Simulation summary

At the SevenNet-0 (machine-learned potential) level, ScInGa2O6 (P-3m1) shows a shear modulus (VRH average) of 70.43 GPa, a Hill Young's modulus EH of 185.4 GPa, a C11 of 253.1 GPa, a C12 of 133.4 GPa, a C13 of 123.8 GPa and a C33 of 246.7 GPa.
According to r²SCAN, trigonal C6 Si5 Ta1 (P3m1) ((11-20) biaxial strain, ε = -2.4%) has an average DOS within approximately ±0.4 eV of the Fermi level of 0.150 states/eV per atom and a half-trace of the in-plane stress tensor (compression negative) of -13.55 GPa.
According to MACE-MPA-0 (machine-learned potential), orthorhombic Cs1 O1 S1 Y1 (Pmm2) has a shear modulus (VRH average) of 7.46 GPa and a Hill Young's modulus EH of 21.04 GPa.
At the GGA-PBE level, tetragonal Al1 Ga1 Ni2 (P4/mmm) shows a cell volume per atom of 12.3 Å^3/atom.
At the HSE06@PBE level, Re2O4Cl5 (P1) shows a calculated energy gap of 2.06 eV.
Experiment gives GeS (Pnma) a volume of 20.48 Å³/atom (diffraction). According to LDA, rock-salt GeS (Fm-3m) has a cell volume per atom of 18.7 Å^3/atom.
Experiment gives CuBr (F-43m) a volume of 23.09 Å³/atom (diffraction). At the PET-OMAD-S (machine-learned potential) level, SC16 CuBr shows a cell volume per atom of 19.4 Å^3/atom.
As measured, unstrained WSe2 (P63/mmc) has a band gap of 1.21 eV (indirect, bulk). According to B3PW91, 2H-WSe2 (P63/mmc) ([1-100] axis strained uniaxially by -0.8%) has a calculated energy gap of 1.79 eV.
According to LDA, trigonal Ge1 Pt1 Sb2 Te5 (P3m1) ((0001) biaxial strain, ε = -0.75%) has an average DOS within approximately ±0.2 eV of the Fermi level of 0.589 states/eV per atom.
At the PBE+D3(BJ) level, hexagonal S4 Ta1 W1 (P-6m2) ((0001) biaxial strain, ε = +2%) shows an average DOS within approximately ±0.2 eV of the Fermi level of 0.398 states/eV per atom, a strain energy of 11.92 meV atom⁻¹ and a half-trace of the in-plane stress tensor (compression negative) of 5.277 GPa.
Experiment gives unstrained K2PdC2 (P-3m1) a highest zone-centre phonon of 1850 cm⁻¹ (powder, Raman). At the GGA-PBEsol level, K2PdC2 (P-3m1) (on the lattice of Rb2PdC2) (remark: without LO-TO splitting) shows a maximum zone-center phonon frequency (no LO-TO splitting) of 1824 1/cm.
Measurements on InP (F-43m) find a volume of 25.03 Å³/atom (diffraction). According to rSCAN, zincblende InP has a cell volume per atom of 25.6 Å^3/atom.
At the PBE+D3(BJ) level, monoclinic Al1 B5 N5 Sb1 (Cm) shows an E_f of -0.77 eV/atom.
According to r²SCAN, HfW2N3 (P-3m1) has an average DOS within approximately ±0.2 eV of the Fermi level of 0.393 states/eV per atom.
According to PET-MAD-S 1.6 (machine-learned potential), monoclinic C1 Hf2 N3 Ti6 (C2/m) (-4.5% [100] uniaxial strain, lateral dimensions fixed) has a strain energy of 23.89 meV atom⁻¹ and a uniaxial tensile stress (negative in compression) of -12.33 GPa.
At the GGA-PBE level, Sr3SnTi2O9 (P4/mmm) shows a calculated smallest valence-to-conduction band gap at the same k-point of 2.262 eV.
According to GGA-PBEsol, orthorhombic Si4 Ta1 Ti3 (Pmmm) ([001] axis strained uniaxially by -3.6%) has a cell volume per atom of 14.4 Å^3/atom.
According to GFN1-xTB (tight binding), monoclinic Ga1 In5 N6 (Cm) ([001] axis strained uniaxially by -1.6%) has a cell volume per atom of 16.4 Å^3/atom.
In experiments on unstrained BaTiO3 (Pm-3m), the band gap is 3.41 eV (thermal gap from high-temperature equilibrium conductivity (above 600 C), conductivity minimum vs PO2). At the GW (G₀W₀@PBE) level, cubic BaTiO3 ([111] axis strained uniaxially by +2%) shows a calculated smallest valence-to-conduction band gap at the same k-point of 2.963 eV.
According to rigid-ion Morse (force field), monoclinic Co1 Ni1 O2 (P2/m) ((010) biaxial strain, ε = -2%) has a cell volume per atom of 9.1 Å^3/atom.
According to GGA-PBE, SnGe6Si (P3m1) (+1.5% uniaxial strain along [0001]) has a calculated energy gap of 0.00 eV.
At the PBE+D3(BJ) level, monoclinic As4 S3 Te3 (C2/m) shows a cell volume per atom of 24.0 Å^3/atom.
At the GGA-PBEsol level, monoclinic Cd1 Mn1 Te2 (Cm) ([010] axis strained uniaxially by -1.5%) shows a CBM effective mass of 1.31 m_0.
At the r2SCAN+D3(BJ)-ATM level, rhombohedral Mg1 O2 Zn1 (R3m) ((0001) biaxial strain, ε = -1.2%) shows a frequency of the lowest Γ-point optical mode (negative values denote imaginary frequencies) of 115.0 1/cm, an average high-frequency dielectric constant of 3.450, a long-wavelength index of refraction (isotropic average) of 1.857 and a refractive index difference ne − no of -0.022.